| compound | symmetry | system | method | remark | result | experiment |
|---|---|---|---|---|---|---|
| bcc Fe | No. 229 | (001) surface, d_slab = 9.8 Å | DFT-PBEsol | - | E_surf 3.01 J/m^2 | Fe (Im-3m): mean surface energy 2 J/m² |
| ZrTiO4 | Pmn21 | (100) surface, 3.9 Å film | SevenNet-l3i5 (machine-learned potential) | - | E_surf 0.38 J/m^2 | - |
| ordered Cd0.5Hg0.5Cl2 | No. 12 | - | PBE+D3(BJ) | - | mean interlayer spacing ⟨d⟩ 5.835 Å | - |
| TiVSi4 | No. 22 | (110) surface, d_slab = 6.1 Å | PET-OMat-S (machine-learned potential) | - | E_surf 2.32 J/m^2 | - |
| ordered Mg0.6Zn0.4O | No. 166 | - | DFT-PBEsol | - | unit-cell edge length a 3.001 Å; cell length c 36.55 Å | - |
| TaC | - | thin (001)-oriented layer, thickness t ≈ 9 Å | SCAN | - | near-Fermi-level density of states (DOS, window half-width ≈ 0.2 eV) 0.287 states/eV per atom | - |
| antiperovskite Ca3PbO | No. 221 | - | BLYP | - | computed HOMO-LUMO energy gap ΔE_HL 0.000 eV | - |
| NiAl | R-3m | (10-10) surface, 5.5 Å film | DFT-PBE | - | near-Fermi-level density of states (DOS, window half-width ≈ 0.2 eV) 0.716 states/eV per atom | - |
| AlB2N3 | No. 44 | (100) surface, d_slab = 5.5 Å | DFT (LDA) | - | electron affinity χ 3.51 eV | - |
| NaNO2 | No. 44 | (110) surface, d_slab = 14.8 Å | HSE06@PBE | - | electron affinity χ 2.64 eV | - |
| PtNiSi | P3m1 | neutral Ni vacancy (13-fold site), 24-atom cell, from the pure elements | r²SCAN+rVV10 | doubtful: it includes the strain energy of another functional's geometry | E_form 0.98 eV | - |
| Cu | - | (110) surface, d_slab = 7.5 Å | DFT-PBEsol | - | work function Φ 4.60 eV | work function 4.7 eV (fcc, (110) face) |
| TiInO3 | No. 161 | - | SevenNet-0 (machine-learned potential) | - | bulk modulus B 126 GPa | - |
| GeSi3C3Sn | No. 156 | - | DFT-r2SCAN | - | formation energy 0.35 eV/atom | - |
| YAuSn | No. 186 | (10-10) surface, d_slab = 4.1 Å | DFT-PBE | - | E_surf 1.11 J/m^2 | - |
| TaW | - | thin (010)-oriented layer, roughly 12 Å in thickness, corresponding to a {110} face of the cubic parent | DFT-PBE | - | work function Φ 4.76 eV | - |
| CdSnTe2 | No. 166 | (11-20) surface, d_slab = 6.7 Å | DFT (LDA) | - | computed band-gap energy 0.00 eV | - |
| monoclinic MgWO4 | - | (001) surface, d_slab = 5.0 Å | DFT-PBEsol | - | valence band maximum below the vacuum level 7.63 eV | - |
| HfZrSiN4 | No. 24 | - | DFT-PBE | - | electron band mass 0.57 m₀ | - |
| Ni2PdSb4 | C2/m | (001) surface, 15.9 Å film | DFT-PBEsol | - | work function Φ 4.58 eV | - |
| MnP-type PdSi | - | - | DFT-PBEsol | - | volume per atom 14.5 Å³ per atom | volume 14.65 Å³/atom (diffraction) |
| SnSeTe | No. 156 | (11-20) surface, d_slab = 10.3 Å | DFT-PBEsol | - | mean nearest-neighbour distance 2.741 Å; geometric slab thickness excluding atomic radii 9.039 Å; minimum nearest-neighbour distance 2.593 Å | - |
| Hf2TiN3 | No. 71 | (001) surface, d_slab = 4.7 Å | DFT-PBEsol | - | mean nearest-neighbour distance 2.141 Å; geometric slab thickness excluding atomic radii 2.934 Å; minimum nearest-neighbour distance 2.139 Å | - |
| NbWS2Te2 | No. 187 | substitutional P on the S site (PS), doped with 25% phosphorus | r²SCAN+rVV10 | - | near-Fermi-level density of states (DOS, window half-width ≈ 0.4 eV) 0.666 states/eV per atom | - |
| Zr2Al | I4/mcm | neutral C interstitial, under -0.8% of biaxial strain in the (001) plane, 24-atom cell | DFT-PBEsol | - | near-Fermi-level density of states (DOS, window half-width ≈ 0.4 eV) 0.962 states/eV per atom | - |
| TaMoS4 | No. 59 | freestanding sheet, 1 ML | DFT-PBE | doubtful: it includes the strain energy of another functional's geometry | formation energy -1.02 eV/atom | - |
| Na2MnCoAs2 | P-4m2 | - | DFT-PBE | doubtful | near-Fermi-level density of states (DOS, window half-width ≈ 0.4 eV) 0.559 states/eV per atom; spin polarization near the Fermi level 27.64 %; maximum atom-resolved spin moment 2.934 μB | - |
| Ga2Al2GeO8 | No. 12 | - | HSE06@PBE | - | computed largest eigenvalue gap in the neighborhood of the Fermi level 4.595 eV; computed HOMO-LUMO energy gap ΔE_HL 4.595 eV | - |
| AlF3 | R-3m | - | DFT-PBEsol | - | polycrystalline shear wave velocity 5.190 km/s; Debye temperature from elastic constants 754.5 K | - |
| YB6 | No. 221 | (111) surface, d_slab = 4.7 Å | DFT-r2SCAN | - | valence band maximum below the vacuum level 4.58 eV | - |
| TiVMnCo | No. 99 | (110) surface, d_slab = 4.1 Å | DFT-PBE | - | E_surf 2.28 J/m^2 | - |
| CaC2-type BaO2 | - | - | PBE0 | - | computed largest eigenvalue gap in the neighborhood of the Fermi level 4.593 eV; computed HOMO-LUMO energy gap ΔE_HL 4.593 eV | - |